{"compound": "orthorhombic ordered LaCuAl₀.₅Ga₂.₅", "space_group": "Amm2, orthorhombic", "method": "DFT-r2SCAN", "V/N [A^3/atom]": 19.2}
{"compound": "AgCu9", "space_group": "Cmmm", "system": "(100) surface, 7.3 Å film", "method": "DFT-HSE06", "remark": "doubtful: it includes the strain energy of another functional's geometry", "surface energy [J/m2]": 1.30}
{"compound": "orthorhombic YInO₃ (yttrium indium oxide)", "space_group": "Pnma, orthorhombic", "method": "DFT (LDA)", "remark": "doubtful: it includes the strain energy of another functional's geometry", "E_form [eV per atom]": -2.83}
{"compound": "tetragonal Ga₈Sn", "space_group": "I4/mmm, tetragonal", "method": "OFR2", "remark": "doubtful: it includes the strain energy of another functional's geometry", "E_form [eV per atom]": 0.13}
{"compound": "Hf2Zr3C5", "space_group": "C2/m", "method": "SG4", "remark": "doubtful: it includes the strain energy of another functional's geometry", "E_form [eV per atom]": -0.95}
{"compound": "tetragonal LaNiAgSi₂", "space_group": "P4/nmm, tetragonal", "system": "(1 0 0) face, 6.3 Å thick layer", "method": "DFT (LDA)", "workfunction [eV]": 4.13}
{"compound": "tetragonal Pd₃CuGa₂", "space_group": "P4/mmm, tetragonal", "system": "(1 1 0) face, 8.8 Å thick layer", "method": "DFT-r2SCAN", "electronic density of states near the Fermi level (within about 0.2 eV) [states/eV per atom]": 0.372}
{"compound": "β-tungsten", "system": "In_W (12-fold site), site fraction 1/32", "method": "DFT-r2SCAN", "electronic density of states near the Fermi level (within about 0.4 eV) [states/eV per atom]": 0.476}
{"compound": "triclinic Hf₂ZnSi", "space_group": "P1̄, triclinic", "system": "Ni_Si, site fraction 1/8", "method": "DFT-PBEsol", "electronic density of states near the Fermi level (within about 0.4 eV) [states/eV per atom]": 0.675}
{"compound": "monoclinic Pb₄SnS₄Se", "space_group": "Cm, monoclinic", "system": "(0 1 0) face, 8.4 Å thick layer", "method": "DFT-PBEsol", "conduction band minimum below the vacuum level [eV]": 3.44}
{"compound": "rhombohedral ordered YP₀.₈Sb₀.₂", "space_group": "R3̄m, rhombohedral", "method": "PET-OMat-S (machine-learned potential)", "arithmetic mean of the Voigt and Reuss shear moduli [GPa]": 48.69, "aggregate Young's modulus Y (VRH) [GPa]": 120.6, "C11 [GPa]": 134.7, "C12 [GPa]": 40.60, "C13 [GPa]": 52.27, "C33 [GPa]": 131.0}
{"compound": "tetragonal Fe₄Pd₄Ni", "space_group": "I4/mmm, tetragonal", "system": "(1 0 0) face, 8.0 Å thick layer", "method": "DFT-PBEsol", "workfunction [eV]": 4.55}
{"compound": "InGa3N2As2", "space_group": "P3m1", "system": "neutral As vacancy (next to 3 Ga and 1 In), 32-atom cell, from the pure elements", "method": "r²SCAN+D4", "remark": "doubtful: it includes the strain energy of another functional's geometry", "formation energy E_f [eV]": 0.64}
{"compound": "monoclinic CdHgZnS₃", "space_group": "P2₁, monoclinic", "system": "(1 0 0) face, 12.0 Å thick layer", "method": "BEEF-vdW", "conduction band minimum below the vacuum level [eV]": 4.66}
{"compound": "LiTl2GaF6", "space_group": "P-3m1", "system": "neutral F vacancy, 30-atom cell, from the pure elements", "method": "DFT-HSE06", "formation energy E_f [eV]": 5.38}
{"compound": "orthorhombic HfSn₂SiO₈", "space_group": "Immm, orthorhombic", "method": "r²SCAN+D3(BJ)", "E_form [eV per atom]": -2.53}
{"compound": "MgGeAs2", "space_group": "I-42d", "system": "Co substituting for Ge, 1 in 10", "method": "PET-OMat-S (machine-learned potential)", "energy of substitution [eV]": 1.42}
{"compound": "Ba6AlGa3Ge2Si2", "space_group": "P1", "method": "DFT-PBEsol", "V/N [A^3/atom]": 30.2}
{"compound": "HgSb2", "space_group": "I41/amd", "system": "(110) surface, 8.2 Å film", "method": "DFT-HSE06", "conduction band minimum below the vacuum level [eV]": 3.68}
{"compound": "orthorhombic ordered Hf₀.₅Ti₀.₅GeO₄", "space_group": "Pmmm, orthorhombic", "system": "S_O (next to 1 Ge and 2 Ti), 3.12% S substitution", "method": "HSE12+SOC", "theoretical width of the largest electronic gap close to EF [eV]": 2.525, "theoretical highest occupied to lowest unoccupied eigenvalue gap [eV]": 2.525}
{"compound": "SnSSe", "space_group": "F-43m", "system": "(110) surface, 9.4 Å film", "method": "HISS", "ionization potential [eV]": 6.46}
{"compound": "hexagonal iron germanide", "space_group": "P6/mmm, hexagonal", "system": "(101̄1) face, 4.8 Å thick layer", "method": "DFT-HSE06", "remark": "doubtful: it includes the strain energy of another functional's geometry", "surface energy [J/m2]": 1.33}
{"compound": "NbRu2Al", "space_group": "Fm-3m", "measured": "a = 6.15 Å (295 K, powder X-ray diffraction)", "method": "DFT-r2SCAN", "a-axis length [Å]": 6.155}
{"compound": "tetragonal VWGeSi₃", "space_group": "P4mm, tetragonal", "system": "Sb_Ge, site fraction 1/4", "method": "DFT-r2SCAN", "a-axis length [Å]": 3.221, "lattice parameter c [Å]": 7.941, "average distance from the impurity site to the 10 nearest atoms [Å]": 2.735, "lattice volume change on a per-atom basis [%]": 2.271}